Simulation summary

Crystal, Symmetry, Case, Functional, Atomic volume [Å^3/atom], measured
AlCuW2, Pmmm, -, EAM (force field), 16.0, -
β-ZrSi, -, (010)-plane biaxial strain: +1%, DFT (r2SCAN), 17.9, unstrained ZrSi (Cmcm): volume = 17.49 Å³/atom (diffraction)
GeSi2, P-3m1, at 1 GPa, DFT (r2SCAN), 20.7, -
ThAgLiCs2O4, Cm, -, DFT-PBEsol, 18.6, -
AlZnCuNi, P4mm, -, PET-OMat-S (machine-learned potential), 12.5, -
Ga4V2Ag, I4/mmm, -, AM05, 15.2, -
FeB2, Pmmn, -, MS-B86bl, 7.6, FeB2 (P6/mmm): volume = 8.12 Å³/atom (diffraction)
InScRb2I2Br4, P-1, -, DFT-PBEsol, 37.8, -
CuK4RbO2S, P4/mmm, -, DFT (LDA), 25.2, -
CaSiF6, Fm-3m, -, SCAN+rVV10, 15.1, -
AgSrSi3, I4mm, (110)-plane biaxial strain: +1.2%, r2SCAN-L, 20.1, -
ordered Sc0.5Al0.5N, P-4m2, (001)-plane biaxial strain: -2%, DFT-PBEsol, 12.1, -